AuCu3Li4 (P4/mmm); DFT (r2SCAN); calculated VBM–CBM gap 0.0 eV
tetragonal IrPtCu2 (P4mm), lattice fixed to that of IrNiCu2; hybrid DFT (HSE06); calculated VBM–CBM gap 0.0 eV
trigonal HgMg5S3Se3 (P3m1); evGW0@r2SCAN; calculated VBM–CBM gap 2.6 eV
tetragonal cadmium telluride (P42/mnm); LDA (VWN); calculated VBM–CBM gap 0.5 eV; vs expt.: CdTe (F-43m): band gap 1.45 eV (bulk)
orthorhombic InAl3PAs3 (Pmm2), at 8 GPa; DFT-LDA; calculated VBM–CBM gap 1.0 eV
tetragonal BeGaAlSe4 (I-4); hybrid DFT (HSE06); calculated VBM–CBM gap 2.8 eV
Na2H2ClF3 (Pm); r2SCAN+D3(BJ)-ATM; calculated VBM–CBM gap 5.7 eV
Cd5Se3Te2 (R3m), -1.5% uniaxial strain along [0001]; hybrid DFT (HSE06); calculated VBM–CBM gap 1.0 eV; vs expt.: CdSe0.6Te0.4 (hexagonal, P63mc): band gap 1.55 eV (film, optical absorption)
tetragonal Lu2CrO6 (I-42m), +4.5% shear, axes [110] and [001]; DSH; calculated VBM–CBM gap 4.8 eV
LuScGe2O7 (C2), on the lattice of LaScGe2O7; hybrid DFT (HSE06); calculated VBM–CBM gap 5.5 eV
tetragonal Cr2In (I4/mmm); PBEsol+DMFT; calculated VBM–CBM gap 0.0 eV
trigonal HfZrO (P3m1), +2.4% shear, axes [0001] and [1-100]; hybrid DFT (HSE06); calculated VBM–CBM gap 0.0 eV
hexagonal BaAl2Sn3 (P6/mmm), lattice fixed to that of BaGa2Sn3; HISS+SOC; calculated VBM–CBM gap 0.0 eV
LaAuN (P4/nmm); AM05; calculated VBM–CBM gap 0.0 eV
tetragonal BeGaAlTe4 (I-4), (001) biaxial strain, ε = -0.8%; hybrid DFT (HSE06); calculated VBM–CBM gap 1.7 eV
orthorhombic digallium pentatelluride (Cmc21); DD-RSH-CAM; calculated VBM–CBM gap 1.2 eV; vs expt.: Ga2Te5 (I4/m): smallest direct gap 1.36 eV (film, optical absorption corrected for scattering)